First-principles data

formula & symmetry & theory & calculated E_gap [eV] & observed \\
\hline
GaAl3N4 & R-3m & MN15 & 6.78 & GaAl3N4 (alloy, P63mc): band gap = 5.2 eV (film, doped, 295 K, photoluminescence) \\
KTaN2 & I-42d & evGW0@r2SCAN & 3.75 & KTaN2 (Pbca): band gap = 2.5 eV (powder, diffuse reflectance) \\